Calculated properties

Pb2SSe (Pmm2) (+0.5% uniaxial strain along [010]) was studied in PET-OMAD-S (machine-learned potential), where its cell volume per atom equals 27.2 Å3/atom.

CdPbO2 (cadmium lead oxide) (No. 99) was studied in LDA, where its cell volume per atom equals 16.7 Å3/atom.

6H-silicon carbide (No. 186) was studied in PET-MAD-S 1.6 (machine-learned potential), where its cell volume per atom equals 10.4 Å3/atom. Experiment gives it a volume of 10.36 Å³/atom (6-layer polytype, diffraction).

Within r2SCAN, hcp rhodium (No. 194) is found to have a cell volume per atom of 13.8 Å3/atom. Experimentally, Rh (Fm-3m) has a volume of 13.75 Å³/atom (diffraction).

Within rSCAN, ordered GaP0.5As0.5 (No. 8) is found to have a cell volume per atom of 21.7 Å3/atom.

KScPb2O6 (Amm2) was studied in MACE-MPA-0 (machine-learned potential), where its cell volume per atom equals 15.8 Å3/atom.

ordered GaSe0.5S0.5 (No. 160) (external pressure of 6 GPa) was studied in PBE+D3(BJ), where its cell volume per atom equals 20.4 Å3/atom.

Within RPBE, SnAl2 (P6222) is found to have a cell volume per atom of 21.3 Å3/atom.

Within PBE, HfSi3C3Sn (No. 8) is found to have a cell volume per atom of 14.5 Å3/atom.

HfSnS4 (hafnium tin sulfide) (No. 115) was studied in PBEsol, where its cell volume per atom equals 20.8 Å3/atom.

ordered Na0.5Li0.5Ta0.5Nb0.5O3 (No. 5) was studied in SevenNet-l3i5 (machine-learned potential), where its cell volume per atom equals 13.5 Å3/atom.

Within r2SCAN, In2AlN2Sb (P3m1) is found to have a cell volume per atom of 19.1 Å3/atom.